formula & space group & system & functional & remark & ionisation energy [eV] & measured \\
\hline
PbSiCS & R3m & atomically thin sheet, 2 layers & PBE+D3(BJ) & doubtful & 4.29 & - \\
RbLaO$_{2}$ & R-3m & (11-20)-oriented surface, 5.6 Å film & HSE06@PBE & - & 3.83 & - \\
β-Si3N4 & P63/m & (0001) surface, 4.3 Å film & PBE+D3 & - & 5.78 & - \\
InSc2BN4 & Cm & (010) surface, 6.9 Å film & PBEsol & doubtful: the cells may differ in a second way, such as a distortion that only some of them made, so their differences needn't come from the stated change & 4.05 & - \\
Al$_{2}$Se$_{3}$ (dialuminum triselenide) & Cc & (010)-oriented surface, 10.0 Å film & PBEsol+D3 & - & 5.86 & - \\
monoclinic indium(II) selenide & C2/m & atomically thin sheet, 2 layers & LDA & - & 5.68 & - \\
zinc-blende SiGe & F-43m & (110) surface, 5.9 Å film, hydrogen-capped & PBE & - & 4.72 & - \\
AlPS4 & I-4 & (100) surface, 8.3 Å film & r2SCAN & - & 6.72 & - \\
SnGeSi & Cm & (010)-oriented surface, 6.3 Å film, hydrogen-capped & HSE06 & - & 5.15 & - \\
ferroelectric orthorhombic zirconium(IV) oxide & - & (100)-oriented surface, 8.0 Å film & HSE06@PBE & - & 8.37 & - \\
Cs2GeCl6 & Fm-3m & (111) surface, 17.1 Å film & LDA & - & 6.68 & - \\
stishovite (silicon(IV) oxide) & - & (001)-oriented surface, 4.0 Å film & PBE+D3(BJ) & - & 6.94 & SiO2 (amorphous): ionisation energy = 9.4 eV \\
ZnO (zinc monoxide) & - & (10-10)-oriented surface, 11.2 Å film & PW91 & - & 5.83 & ionisation energy = 8 eV ((10-10) face) \\
HfS3 & P21/m & sheet, 2 layers & LDA & - & 6.04 & - \\
Mg$_{2}$HgZnO$_{4}$ & Amm2 & (010)-oriented surface, 12.0 Å film & r2SCAN & - & 5.67 & - \\
PbHfS$_{3}$ & Pnma & (010)-oriented surface, 3.8 Å film & PBE & - & 6.41 & - \\
Rb$_{3}$BrI$_{2}$ & P4/mmm & (110)-oriented surface, 6.0 Å film & HSE06@PBE & - & 5.80 & - \\
tetragonal scheelite bismuth vanadium tetraoxide & I4$_{1}$/a & (001)-oriented surface, 11.6 Å film & PBEsol & - & 7.18 & - \\
Li2O & Fm-3m & (311) surface, 12.6 Å film & PBE & - & 4.23 & - \\
β-gallium sesquioxide & - & (100)-oriented surface, 17.9 Å film & PW91 & - & 7.10 & - \\
Na$_{2}$PtH$_{6}$ & Fm-3m & (110)-oriented surface, 7.7 Å film & PBEsol & - & 6.12 & - \\
GaAlO$_{3}$ & R3c & (11-20)-oriented surface, 9.8 Å film & PBEsol & - & 7.11 & - \\
Zr$_{2}$SnPtS$_{8}$ & C2/m & atomically thin sheet, 1 layer & LDA & - & 6.49 & - \\
β-zirconium(II) iodide & - & atomically thin sheet, 1 layer & LDA & - & 4.09 & - \\
chalcopyrite CGSe & - & (110)-oriented surface, 3.9 Å film & HSE06+D3(BJ) & - & 6.20 & - \\
CsBiF$_{6}$ (caesium hexafluorobismuthate) & R-3 & (11-20)-oriented surface, 12.4 Å film & HSE06@PBE & - & 11.39 & - \\
PbCdTe$_{2}$ & R-3m & (11-20)-oriented surface, 4.4 Å film & PBEsol & - & 4.92 & - \\
GaAs (gallium monoarsenide) & - & (110)-oriented surface, 22.4 Å film & PBEsol & - & 4.90 & ionisation energy = 5.47 eV (single crystal, (110) face, cleaved surface, photoelectric yield spectra) \\
wurtzite indium monoantimonide & P6$_{3}$mc & (10-10)-oriented surface, 15.9 Å film & PBEsol & - & 4.52 & InSb (F-43m): ionisation energy = 4.77 eV (photothreshold) \\
orthorhombic zinc silicon nitride & Pna2$_{1}$ & (010)-oriented surface, 9.5 Å film & PBE+D3(BJ) & - & 6.05 & - \\
BaZrO$_{3}$ (barium zirconium oxide) & I4/mcm & (100)-oriented surface, 6.0 Å film & r2SCAN & - & 4.95 & - \\
MgO (magnesium monoxide) & - & (001)-oriented surface, 8.4 Å film & r2SCAN & - & 5.45 & MgO (Fm-3m): ionisation energy = 9.1 eV (UPS) \\